Computed values

| Crystal | Space group | Case | Method | Remark | Volume [Å³/atom] | experiment |
|---|---|---|---|---|---|---|
| TeO2 | Fdd2 | +2% (001) biaxial strain | PET-MAD-S 1.6 (machine-learned potential) | - | 16 | unstrained TeO2 (P41212): volume 14.70 Å³/atom (diffraction) |
| delafossite LaCuO2 | R-3m | - | optPBE-vdW | - | 19 | volume 18.10 Å³/atom (diffraction) |
| Cu2Pd3Ge | Cmmm | -3% strain applied along the [010] axis | PBEsol | - | 13 | - |
| Na2H2ClF3 | Pm | +3% (001) biaxial strain | HSE06 | - | 16 | - |
| MnFr2I2Cl4 | I4/mmm | - | HSE06 | doubtful: the cells may differ in a second way, such as a distortion that only some of them made, so their differences needn't come from the stated change | 37 | - |
| Cd2Pd2MgBa | P-3m1 | - | r2SCAN-L | - | 24 | - |
| Sc2Sr3O7 | I4/mmm | - | optB86b-vdW | - | 14 | - |
| CoGa2S4 | I-4 | - | LDA | - | 19 | - |